r2SCAN run on Mg4As2N in I4/mmm finished: lowest principal value of ρe-ph at 300 K from the r2SCAN functional = 55.56 micro-ohm cm, resistivity ratio of the least conductive to the most conductive direction at the r2SCAN level = 1.43, Ziman resistivity ρe-ph at T = 77 K (r²SCAN) = 9.31 micro-ohm cm, phonon-limited temperature coefficient of resistivity α (300 K) = 0.37 % per K, Drude relaxation time at 300 K (r2SCAN) = 9.2 fs, intraband plasma energy at the r2SCAN level = 2.93 eV
r2SCAN run on Bi2Th in P4/nmm finished: lowest principal value of ρe-ph at 300 K from the r2SCAN functional = 15.96 micro-ohm cm, resistivity ratio of the least conductive to the most conductive direction at the r2SCAN level = 2.44, Ziman resistivity ρe-ph at T = 77 K (r²SCAN) = 4.28 micro-ohm cm, r2SCAN phonon-limited TCR at 300 K = 0.342 % per K, Drude relaxation time at 300 K (r2SCAN) = 11.8 fs, intraband plasma energy at the r2SCAN level = 4.57 eV
r2SCAN run on NbScB4 in P6/mmm finished: lowest principal value of ρe-ph at 300 K from the r2SCAN functional = 7.08 micro-ohm cm, resistivity ratio of the least conductive to the most conductive direction at the r2SCAN level = 1.74, phonon-limited electrical resistivity at 77 K from the Ziman formula = 0.37 micro-ohm cm, r2SCAN phonon-limited TCR at 300 K = 0.53 % per K, Drude relaxation time at 300 K (r2SCAN) = 30.2 fs, intraband plasma energy at the r2SCAN level = 4.43 eV
r2SCAN run on RhPdO2 delafossite finished: lowest principal value of ρe-ph at 300 K from the r2SCAN functional = 9.02 micro-ohm cm
r2SCAN run on CeMg2Si2-type Pd2BaAs2 finished: lowest principal value of ρe-ph at 300 K from the r2SCAN functional = 22.49 micro-ohm cm
r2SCAN run on BeThGe in P63/mmc finished: lowest principal value of ρe-ph at 300 K from the r2SCAN functional = 12.52 micro-ohm cm, resistivity ratio of the least conductive to the most conductive direction at the r2SCAN level = 1.31, Ziman resistivity ρe-ph at T = 77 K (r²SCAN) = 1.80 micro-ohm cm, r2SCAN phonon-limited TCR at 300 K = 0.39 % per K, Drude relaxation time at 300 K (r2SCAN) = 36.4 fs, intraband plasma energy at the r2SCAN level = 3.15 eV
r2SCAN run on La2C2I in C2/c finished: lowest principal value of ρe-ph at 300 K from the r2SCAN functional = 32.60 micro-ohm cm, resistivity ratio of the least conductive to the most conductive direction at the r2SCAN level = 76.60, Ziman resistivity ρe-ph at T = 77 K (r²SCAN) = 13.88 micro-ohm cm, r2SCAN phonon-limited TCR at 300 K = 0.379 % per K, Drude relaxation time at 300 K (r2SCAN) = 8.7 fs, intraband plasma energy at the r2SCAN level = 2.65 eV
r2SCAN run on TiNbB4 in P6/mmm finished: lowest principal value of ρe-ph at 300 K from the r2SCAN functional = 5.79 micro-ohm cm, resistivity ratio of the least conductive to the most conductive direction at the r2SCAN level = 1.06, Ziman resistivity ρe-ph at T = 77 K (r²SCAN) = 0.28 micro-ohm cm, phonon-limited temperature coefficient of resistivity α (300 K) = 0.504 % per K, Drude relaxation time at 300 K (r2SCAN) = 18.0 fs, intraband plasma energy at the r2SCAN level = 6.79 eV
r2SCAN run on Ni2La2Br in Ama2 finished: lowest principal value of ρe-ph at 300 K from the r2SCAN functional = 82.64 micro-ohm cm, resistivity ratio of the least conductive to the most conductive direction at the r2SCAN level = 18.15, Ziman resistivity ρe-ph at T = 77 K (r²SCAN) = 26.95 micro-ohm cm, r2SCAN phonon-limited TCR at 300 K = 0.349 % per K, Drude relaxation time at 300 K (r2SCAN) = 11.4 fs, intraband plasma energy at the r2SCAN level = 1.78 eV
r2SCAN run on cubic ZrN finished: lowest principal value of ρe-ph at 300 K from the r2SCAN functional = 14.45 micro-ohm cm, resistivity ratio of the least conductive to the most conductive direction at the r2SCAN level = 1, Ziman resistivity ρe-ph at T = 77 K (r²SCAN) = 1.39 micro-ohm cm, r2SCAN phonon-limited TCR at 300 K = 0.42 % per K, Drude relaxation time at 300 K (r2SCAN) = 4.3 fs, intraband plasma energy at the r2SCAN level = 8.90 eV; vs measured: ZrN (Fm-3m): plasma energy 8.08 eV (film, Drude-Lorentz fit to a published dielectric function)
r2SCAN run on LaRhH3 in Pm-3m finished: lowest principal value of ρe-ph at 300 K from the r2SCAN functional = 18.05 micro-ohm cm, resistivity ratio of the least conductive to the most conductive direction at the r2SCAN level = 1, Ziman resistivity ρe-ph at T = 77 K (r²SCAN) = 3.13 micro-ohm cm, phonon-limited temperature coefficient of resistivity α (300 K) = 0.447 % per K, Drude relaxation time at 300 K (r2SCAN) = 8.2 fs, intraband plasma energy at the r2SCAN level = 5.74 eV
r2SCAN run on LiPtAl2 in Fm-3m finished: lowest principal value of ρe-ph at 300 K from the r2SCAN functional = 6.30 micro-ohm cm, resistivity ratio of the least conductive to the most conductive direction at the r2SCAN level = 1, Ziman resistivity ρe-ph at T = 77 K (r²SCAN) = 0.78 micro-ohm cm, r2SCAN phonon-limited TCR at 300 K = 0.398 % per K, Drude scattering time τ at 300 K = 15.2 fs, intraband plasma energy at the r2SCAN level = 7.15 eV